Calculated properties

r2SCAN gives IrGe (Cmc21) a ΔH_f of -0.3 eV atom⁻¹. Measurements on IrGe (Pnma) find a formation enthalpy of -66.21 kJ/mol (direct synthesis calorimetry). r²SCAN+U predicts that NaLa2FeO6 (R-3) has a cell volume per atom of 12 Å³ per atom.